Ni$_{5}$Mn (space group No. 189) (-2.25% biaxial strain in the (0001) plane) was studied in BLYP+SOC, where its magnetic moment equals 0.87 μB per atom.
CoMn$_{2}$Ge (space group No. 123) (+3% biaxial strain in the (001) plane, other dimensions held) was studied in rVV10, where its magnetic moment equals 1.39 μB per atom. When unstrained CoMn2Ge (F-43m) is measured, the saturation moment per atom is 0.7475 μB (polycrystal, 5 K, SQUID).
Al$_{2}$PdFe$_{2}$B$_{2}$ (space group No. 65) (-0.8% biaxial strain in the (001) plane) was studied in DFT (PBEsol), where its magnetic moment equals 0.29 μB per atom.
PtVS$_{2}$Te$_{2}$ (space group No. 10) was studied in rev-vdW-DF2, where its magnetic moment equals 0.25 μB per atom.